When BaRu2As2 (I4/mmm) is measured, the band gap is 0 eV (a metal, no gap). At the r2SCAN meta-GGA level, ThCr2Si2-type BaRu2As2 (space group I4/mmm) shows a theoretical E_gap of 0.00 eV.